Task: estimate the DFT (r2SCAN) result for Ga_Mg in wolframite-type magnesium molybdate (P2/c) (on 1 of 4 sublattice sites).
Answer: substitution energy E_sub 3.04 eV

Q: What does PET-OMAD-S (machine-learned potential) give for Ca2RuSi2 (C2/m)?
A: The ΔH_f is -0.60 eV atom⁻¹.

Task: estimate the hybrid DFT (HSE06) result for neutral V_Ge (8-fold site) in Y2Sc4Ge3O2 (I4/mmm) (33-atom host supercell, chemical potentials taken from the elemental phases) (remark: doubtful: it includes the strain energy of another functional's geometry).
Answer: formation energy 4.09 eV

Q: What does DFT (r2SCAN) give for a film with its surfaces parallel to the (110) planes of Ir2CoGe4 (around 10 Å in thickness, indices relative to the ordered structure's axes, outermost Ge exchanged for Al)?
A: The density of states N(E) averaged over approximately E_F ± 0.2 eV is 0.555 states/eV per atom.

Q: What does TASK give for Tl3Cd2I7(0 1 0) surface (Pbam) (14.7-Å-thick slab)?
A: The EA is 2.78 eV.

Q: What does DFT (LDA) give for ordered In0.5Al0.5P0.5Sb0.5(0 1 0) surface (Cc) (17.0-Å-thick slab)?
A: The EA is 4.24 eV.

Q: What does PET-OMAD-S (machine-learned potential) give for a neutral Pb vacancy in Zr5Pb3P (P63/mcm) (36-atom cell, from the pure elements)?
A: The formation energy is 2.64 eV.

Task: estimate the MS-PBEl result for a sheet of InBiS (C2/m) (5 layers).
Answer: calculated VBM–CBM gap 0.83 eV

Task: estimate the DFT (PBEsol) result for a film with its surfaces parallel to the (100) planes of BaAgCuSb2 (~7 Å thick, indexed on the ordered crystal's axes).
Answer: cell length a 4.711 angstrom, lattice parameter b 10.89 angstrom, average distance from each atom to its closest neighbor 2.815 angstrom and height difference Δz between the highest and lowest atoms 5.080 angstrom

Q: What does HISS+SOC give for MgCd2S2Te(11-20) surface (P3m1) (8.5-Å-thick slab)?
A: The EA is 3.53 eV.

Q: What does vdW-DF3-opt1 give for K2HgGeSe4(1 0 0) surface (I-42m) (7.9-Å-thick slab) (remark: doubtful: it includes the strain energy of another functional's geometry)?
A: The surface energy is 0.32 J m-2.

Q: What does rev-vdW-DF2 give for SrMgPd4Sn2(11-20) surface (R-3m) (9.0-Å-thick slab) (remark: doubtful: it includes the strain energy of another functional's geometry)?
A: The surface energy is 0.97 J m-2.

Q: What does DFT (r2SCAN) give for Fe8Co2Si(1 0 0) surface (C2/m) (20.6-Å-thick slab)?
A: The WF is 4.39 eV.

Measurements on bulk Sb2SeTe2 (alloy, R-3m) find a band gap of 0.42 eV (98 K, FTIR).
Q: What does HSE06+D3 give for a free-standing 2D crystal of Sb2SeTe2 (P2/m) (3-layer)?
A: The calculated VBM–CBM gap is 0.62 eV.

Task: estimate the r2SCAN+SOC result for KZrSe2F(0 1 0) surface (P21/m) (5.7-Å-thick slab) (remark: doubtful: it includes the strain energy of another functional's geometry).
Answer: surface energy 0.60 J m-2

Task: estimate the DFT (PBEsol) result for Ti4WMn5 (P4/mmm).
Answer: cell length a 2.945 angstrom, unit cell dimension c 14.76 angstrom, ρ_calc 8.434 g/cm³, average distance from each atom to its closest neighbor 2.541 angstrom and shortest interatomic distance d_min 2.534 angstrom

Task: estimate the MACE-MPA-0 (machine-learned potential) result for RhPt4Al5 (P4/m) (remark: doubtful: it relaxed to a cell whose proportions differ from the given one's by over 8%; without LO-TO splitting).
Answer: maximum zone-center phonon frequency (no LO-TO splitting) 309 cm-1

Task: estimate the MVS result for PtCu3 (I4/mmm).
Answer: density of states N(E) averaged over approximately E_F ± 0.2 eV 0.300 states/eV per atom and average v_F 8.254 10⁵ m/s

Task: estimate the DFT (r2SCAN) result for neutral V_Se (next to 3 Ga and 3 In) in ordered In0.8Ga0.2Te0.6Se0.4 (Cm) (supercell of 30 atoms).
Answer: density of states N(E) averaged over approximately E_F ± 0.4 eV 0.341 states/eV per atom

Q: What does DFT (r2SCAN) give for Cu substituting for Ni in NiBiTe (Pmn21) (1 in 8)?
A: The density of states N(E) averaged over approximately E_F ± 0.4 eV is 0.480 states/eV per atom.

Task: estimate the DFT (PBEsol) result for a film with its surfaces parallel to the (100) planes of Fe2Co3Ni2 (~8 Å thick, indexed on the ordered crystal's axes).
Answer: density of states N(E) averaged over approximately E_F ± 0.2 eV 0.997 states/eV per atom, spin polarization ratio near the Fermi energy -66.54 % and max. atomic spin moment m_s 2.981 μ_B

Q: What does PET-MAD-S 1.6 (machine-learned potential) give for Au_Ag in PtAg3 (Pm-3m) (on 1 of 24 sublattice sites)?
A: The substitution energy E_sub is -0.05 eV.

Q: What does LAK give for ZrCo5 (F-43m)?
A: The density of states N(E) averaged over approximately E_F ± 0.4 eV is 0.907 states/eV per atom, the spin polarization ratio near the Fermi energy is -55.24 % and the max. atomic spin moment m_s is 1.991 μ_B.

Q: What does TASK give for sulfur (C2/c)?
A: The m_h* (harmonic average over directions) is 0.431 m_0.